Calculated properties

When InGaS3 [R3c] (+1.5% biaxial strain in the (0001) plane) is calculated with DFT (PBEsol) (remark: without LO-TO splitting), the top optical phonon is 337 cm⁻¹.
We ran DFT-LDA on BC8 Si (remark: doubtful; without LO-TO splitting) and found that its top optical phonon is 476 cm⁻¹. Experimentally, Si (diamond cubic, Fd-3m) has a highest zone-centre phonon of 520.4 cm⁻¹ (Raman spectroscopy).
When stishovite-type BeF2 is calculated with PET-MAD-S 1.6 (machine-learned potential), the energy relative to the P3121 structure is 250.5 meV/atom.
When TaNbCN [P3m1] is calculated with RPBE (remark: doubtful: it includes the strain energy of another functional's geometry), the energy of formation is -0.74 eV per atom.
When ZrGeO4 [C2/m, monoclinic] (at the lattice parameters of ZrTiO4) is calculated with DFT-LDA, the calculated smallest direct gap is 3.004 eV.
When PtNi5 [P2/m, monoclinic] (uniaxial [010] strain of +1.5%) is calculated with MACE-MPA-0 (machine-learned potential), the volume is 11.9 Å³ per atom.
When LaRhGe3 [I4mm, tetragonal] (+2.4% (110) biaxial strain) is calculated with MACE-MPA-0 (machine-learned potential), the energy relative to the unstrained cell is 11.18 meV/atom and the mean in-plane stress, positive in tension is 3.616 GPa.
We ran HSE06@PBE on ordered Na0.5Li0.5BiSe2 [P4mm, tetragonal] and found that its calculated band gap is 0.46 eV.
When FePtPd2Ni4 [Pmm2] is calculated with EAM (force field) (remark: without LO-TO splitting), the top optical phonon is 280 cm⁻¹.
We ran DFT (r2SCAN) on La3Ag3Si2Ge [P-6, hexagonal] and found that its lattice constant a is 7.385 Å, its lattice constant c is 4.396 Å, its density is 6.951 g/cm³, its mean distance to the nearest neighbour is 2.910 Å, its shortest distance from Si to its first shell of neighbours is 2.822 Å and its longest distance from Si to its first shell of neighbours is 3.125 Å.
We ran DFT (PBE) on NiPt3GeSi3 [Pm, monoclinic] and found that its density of states within about 0.2 eV of the Fermi level is 0.307 states/eV per atom.
We ran DFT (PBEsol) on PdAs2 [C2/c] and found that its mean distance from the As site to its 4 nearest neighbours is 2.447 Å.
We ran TASK on Sc3C2Cl [P-3m1] (remark: doubtful) and found that its hole mass (harmonic mean over directions) is 0.720 m_e.
When ordered ZnS0.2Se0.4Te0.4 [Imm2, orthorhombic] is calculated with DFT-LDA, the hole mass (harmonic mean over directions) is 0.208 m_e.
We ran SevenNet-l3i5 (machine-learned potential) on InGaSnO5 [P2/m, monoclinic] and found that its volume is 13.4 Å³ per atom.
When Ti3Nb2N5 [R-3m, rhombohedral] (-0.8% (10-10) biaxial strain) is calculated with DFT (PBEsol), the strain normal to the (10-10) plane is 0.675 %.
When ordered Sn0.75Si0.25Se2 [Immm, orthorhombic] is calculated with MACE-MPA-0 (machine-learned potential), the volume is 26.7 Å³ per atom.
We ran DFT (r2SCAN) on Hf3CN2 [P2/m, monoclinic] and found that its shortest distance from Hf to its first shell of neighbours is 2.244 Å and its longest distance from Hf to its first shell of neighbours is 2.299 Å.
We ran DFT (PBE) on Ni3Zn3GaSb [Amm2, orthorhombic] (at a pressure of 4 GPa) and found that its density of states within about 0.2 eV of the Fermi level is 0.393 states/eV per atom.
We ran PET-OMAD-S (machine-learned potential) on NbSiC2 [R3m, rhombohedral] (uniaxial [1-100] strain of -1.5%) and found that its volume is 12.1 Å³ per atom.
When CdI2-type HfS2 (shear strain of +2.25% between the [1-100] and [11-20] directions) is calculated with optB88-vdW, the lowest optical phonon at the zone centre (negative if imaginary) is 133.3 cm⁻¹.
We ran DFT (PBE) on Cs2PdI2F4 [C2/m, monoclinic] (uniaxial [010] strain of +1%) and found that its volume is 32.2 Å³ per atom.
When hexagonal Gd2O3 (ε = +2.4% along [0001], all other strain components zero) is calculated with SevenNet-0+D3(BJ) (machine-learned potential), the energy relative to the unstrained cell is 4.045 meV/atom and the uniaxial stress, positive in tension is 3.814 GPa.
When ZrZn2 [Fd-3m, cubic] (at the lattice parameters of ZrFe2) is calculated with DFT (PBEsol), the calculated band gap is 0.00 eV. When unstrained ZrZn2 (Fd-3m) is measured, the band gap is 0 eV (a metal, no gap).
When NbWS2Se2 [P-6m2] (+1% biaxial strain in the (0001) plane) is calculated with PBE+D3(BJ), the volume is 19.5 Å³ per atom.
We ran SevenNet-0 (machine-learned potential) on MnGeN2 [P3m1, trigonal] (remark: not the ground state; without LO-TO splitting) and found that its top optical phonon is 551 cm⁻¹.
When ordered In0.25Ga0.75P0.75Sb0.25 [Pmm2, orthorhombic] (uniaxial [100] strain of +1.2%) is calculated with PET-OMat-S (machine-learned potential), the volume is 24.3 Å³ per atom.
When Ge2In2O5 [P-3m1, trigonal] (at the lattice parameters of Ge2Ga2O5) is calculated with rev-vdW-DF2, the mean distance to the nearest neighbour is 2.183 Å and the mean distance from the In site to its 3 nearest neighbours is 2.027 Å.
We ran DFT (PBEsol) on InAl3AsBi3 [Cm, monoclinic] and found that its volume is 30.7 Å³ per atom.
We ran DFT (PBE) on L10 CoPt [P4/mmm] (spins alternating (100) planes) and found that its density of states within about 0.4 eV of the Fermi level is 1.483 states/eV per atom and its largest spin moment on one atom is 1.691 μB. As measured, CoPt (P4/mmm) has an ordered moment of 1.7 μB (for Co, on a powder).
When ordered YIn0.5Ga0.5O3 [P-6m2, hexagonal] (at the lattice parameters of Sc2InGaO6) is calculated with DFT (PBEsol), the hole mass (harmonic mean over directions) is 1.224 m_e.
When Ga2AlPAs2 [P3m1] is calculated with r²SCAN+D3(BJ)-ATM, the lowest optical phonon at the zone centre (negative if imaginary) is 63.89 cm⁻¹ and the mean electronic relative permittivity is 9.611.